{"formula": "tetragonal lanthanum antimonide La2Sb", "sg": "I4/mmm", "case": "biaxial ε∥ = +0.8%, (001) plane", "measured": "unstrained La2Sb (I4/mmm): volume = 32.32 Å³/atom (diffraction)", "xc": "DFT (PBE)", "volume per atom [Å³ per atom]": 34.0}
{"formula": "MgZn5S6", "sg": "Pmm2", "xc": "DFT (PBEsol)", "remark": "without LO-TO splitting", "highest optical phonon frequency at Γ [1/cm]": 372}
{"formula": "CrI2", "case": "sheet", "xc": "DFT (PBE)", "maximum atom-resolved spin moment [μB]": 3.644}
{"formula": "rhombohedral gold carbide Au4C3", "sg": "R-3m", "case": "under 5 GPa pressure", "xc": "DFT (PBEsol)", "change in cell volume [%]": -3.329}
{"formula": "rhombohedral VNbSiN", "sg": "R3m", "xc": "r2SCAN meta-GGA", "volume per atom [Å³ per atom]": 12.5}
{"formula": "orthorhombic PbCl2", "measured": "band gap = 4.86 eV (probably a direct gap, at an unstated temperature, from optical spectra, on microcrystals embedded in NaCl)", "xc": "PW91", "calculated direct band gap [eV]": 3.980}
{"formula": "Ba2HfTiTe6", "sg": "P-3m1", "case": "at 3 GPa", "xc": "DFT (PBE)", "volume per atom [Å³ per atom]": 31.2}
{"formula": "tetragonal lead tin oxide PbSnO3", "sg": "I4/m", "case": "biaxial ε∥ = -1%, (001) plane", "measured": "unstrained PbSnO3 (Fd-3m): band gap = 2.8 eV (powder, UV-vis diffuse reflectance)", "xc": "DFT (PBE)", "calculated direct band gap [eV]": 1.706}
{"formula": "tetragonal ordered PbS0.2Te0.8", "sg": "I4/mmm", "case": "under 4.5 GPa pressure", "xc": "GFN1-xTB (tight binding)", "volume per atom [Å³ per atom]": 27.4}
{"formula": "trigonal CdZnSSe", "sg": "P3m1", "case": "-2.4% strain applied along the [0001] axis", "measured": "Cd0.5Zn0.5S0.5Se0.5 (wurtzite, P63mc): band gap = 2.45 eV (film, 300 K, optical transmission)", "xc": "GW (G0W0@PBE)", "calculated direct band gap [eV]": 1.671}
{"formula": "hexagonal Pb6Se5Te", "sg": "P-6m2", "xc": "PBE0", "calculated energy gap [eV]": 1.73}
{"formula": "orthorhombic calcium silver oxide CaAgO2", "sg": "Cmme", "case": "+2.4% strain applied along the [001] axis", "xc": "DFT (PBEsol)", "electronic DOS in a window of about ±0.2 eV centered on the Fermi energy [states/eV per atom]": 0.180, "total energy per atom referenced to zero strain [meV/atom]": 2.326, "uniaxial stress (+ tensile, − compressive) [GPa]": 2.604}
{"formula": "orthorhombic TiGeO4", "sg": "Cmmm", "case": "in the HfGeO4 lattice", "xc": "DFT (PBEsol)", "remark": "without LO-TO splitting", "highest optical phonon frequency at Γ [1/cm]": 691}
{"formula": "TiSi", "sg": "Cmmm", "case": "at 2.5 GPa", "xc": "DFT (PBEsol)", "volume per atom [Å³ per atom]": 13.9}
{"formula": "orthorhombic cadmium nickel vanadium oxide CdNiVO4", "sg": "Cmcm", "xc": "r2SCAN meta-GGA", "maximum atom-resolved spin moment [μB]": 1.530}
{"formula": "monoclinic ordered FeS0.5Se0.5", "sg": "P21/m", "xc": "DFT-LDA", "total magnetic moment per atom [Bohr magnetons per atom]": 0.00}
{"formula": "tetragonal strontium zinc ruthenium oxide SrZnRuO4", "sg": "I4mm", "xc": "DFT (PBEsol)", "electronic DOS in a window of about ±0.2 eV centered on the Fermi energy [states/eV per atom]": 0.462}
{"formula": "Ge3P4", "sg": "P63/m", "xc": "DFT (PBE)", "volume per atom [Å³ per atom]": 24.4}
{"formula": "In3Al3PAs5", "sg": "P3m1", "case": "+1.5% biaxial strain in the (0001) plane", "xc": "DFT-LDA", "conduction-band effective mass [mₑ]": 0.05}
{"formula": "trigonal ordered WS0.25Se1.75", "sg": "P3m1", "case": "(0001) biaxial strain, ε∥ = +2.4%, ε⊥ = 0", "xc": "GFN1-xTB (tight binding)", "conduction-band effective mass [mₑ]": 0.61}
{"formula": "ZrSSe", "case": "ultrathin sheet", "xc": "HSE06 hybrid DFT", "E_vac − E_CBM [eV]": 5.47}
{"formula": "Sr3MgFe2O6", "sg": "P4/mmm", "xc": "PET-OMat-S (machine-learned potential)", "lowest zone-center optical phonon frequency (negative if imaginary) [1/cm]": -40.72}
{"formula": "tetragonal AuLi2AsS4", "sg": "P-42m", "xc": "DFT (PBEsol)", "volume per atom [Å³ per atom]": 20.4}
{"formula": "Pt8In2Bi", "sg": "P4/mmm", "xc": "PET-OMAD-S (machine-learned potential)", "bulk elastic modulus [GPa]": 179}